Crystal	Space group	System	Functional	Remark	Result	experiment
F6KRbRh	F-43m	-	PBEsol	doubtful	DOS within ~0.4 eV of EF 0.466 states/eV per atom; spin polarization near EF -75.73 %	-
Pb3STe2	Fmmm	-	MACE-MPA-0 (machine-learned potential)	-	volume 33 Å^3/atom	-
(110)-oriented rutile tin dioxide surface	P4_2/mnm	13.5 Å thick film	RPBE	doubtful: it includes the strain energy of another functional's geometry	surface energy γ 0.8 J m⁻²	-
fluorite-type CoSi2	Fm-3m	(111) surface, 15.5 Å film	r2SCAN	-	N(EF) 0.453 states/eV per atom	-
(100)-oriented Al3NiRu surface	I4mm	7.6 Å thick film	PBE	doubtful: it includes the strain energy of another functional's geometry	surface energy γ 2.3 J m⁻²	-
ordered W0.5Mo0.5Se2	Pmmn	nanosheet, 1-layer slab	PBE+D3(BJ)	doubtful	electron band mass 0.68 m_0	-
Bi2GeTe4	R-3m	Sb substituting for Ge (Sb_Ge), 1-in-4 replacement	rev-vdW-DF2	-	substitution energy E_sub 0.5 eV	-
FeNiB	Fmmm	(110) surface, 3.6 Å film	MACE-MPA-0 (machine-learned potential)	-	surface energy γ 2.4 J m⁻²	-
(001)-oriented Al2Co surface	P2/m	19.0 Å thick film	PBE	-	mean nearest-neighbour distance 2.492 Å; film thickness measured between the outermost atomic centers 17.50 Å; smallest interatomic separation 2.454 Å	-
(11-20)-oriented CdPbSSe surface	R3m	6.0 Å thick film	HSE06@PBE	-	calculated minimum direct band gap 2.547 eV	-
(100)-oriented AlGa2P3 surface	I-4m2	5.8 Å thick film	HSE06@PBE	-	EA 4.9 eV	-
antimonselite (antimony triselenide)	-	-	rev-vdW-DF2	-	volume 27 Å^3/atom	volume = 26.92 Å³/atom (diffraction)
BrPV	P6_3mc	nanosheet, 1-layer slab	PBE+D3(BJ)	doubtful	workfunction 5.3 eV	-
(100)-oriented rutile-type zirconium dioxide surface	P4_2/mnm	7.4 Å thick film	HSE06@PBE	-	calculated bandgap 5.4 eV	bulk ZrO2 (phase not stated): band gap = 5.8 eV
(110)-oriented ordered Mg0.8Cd0.2Ag surface	P4/mmm	4.8 Å thick film	PBE	-	workfunction 3.8 eV	-
ordered In2.5Ga0.5As2N	P1	-	MACE-MPA-0 (machine-learned potential)	-	bulk modulus B0 68 GPa	-
β-yttrium pyrosilicate	C2/m	-	PBE	-	average bond length from Y to its 6 closest atoms 2.284 Å	-
(110)-oriented HfN3Ti2 surface	I4/mmm	4.3 Å thick film	r2SCAN	doubtful: it includes the strain energy of another functional's geometry	surface energy γ 1.5 J m⁻²	-
Al3As6Ga2In	Pm	Pb substituting for Ga (Pb_Ga) (site 1 of 2), 1-in-4 replacement	PBEsol	-	unit cell dimension a 7.136 Å; b-axis lattice constant 4.104 Å; lattice constant c 10.06 Å; ⟨d⟩ from the doped site to its 4 NNs 2.743 Å; lattice volume change on a per-atom basis 3.311 %	-
4H-zinc sulphide	-	Ga substituting for Zn (Ga_Zn) (site 1 of 2), 1-in-16 replacement	r2SCAN+rVV10	doubtful: it includes the strain energy of another functional's geometry	substitution energy E_sub 1.9 eV	-
ordered W0.6Mo0.4	Fmmm	-	PBEsol	-	volume 16 Å^3/atom	-
C4NbTi3	Pmmm	Si substituting for C (Si_C) (site 3 of 3), 1-in-16 replacement	PET-MAD-S 1.6 (machine-learned potential)	-	substitution energy E_sub 3.1 eV	-
ordered Hf0.25Ti0.25Zr0.5O2	P1	-	PBE	-	volume 12 Å^3/atom	-
ordered Na0.25Li0.75I	Pm-3m	-	r2SCAN	-	ΔH_mix relative to NaI (Fm-3m) and LiI (Fm-3m) 17.00 meV atom⁻¹	-